First-principles data

Calculations on Al3N2P (Imm2) with PBE+D3(BJ) (remark: doubtful: it includes the strain energy of another functional's geometry) yield an E_f of -1.0 eV per atom. Calculations on α-Ti (P6_3/mmc) (-0.8% (0001) biaxial strain) with PBEsol yield a V/N of 17 A^3/atom. When unstrained Ti (P63/mmc) is measured, the volume is 17.64 Å³/atom (diffraction). Calculations on TaWSi (P3m1) with vdW-DF-cx yield a DOS within ~0.2 eV of EF of 0.560 states/eV per atom and an average Fermi velocity of 5.299 10⁵ m/s. Calculations on Li2PtAl (F-43m) with LDA (remark: without LO-TO splitting) yield a maximum zone-center phonon frequency (no LO-TO splitting) of 454 1/cm.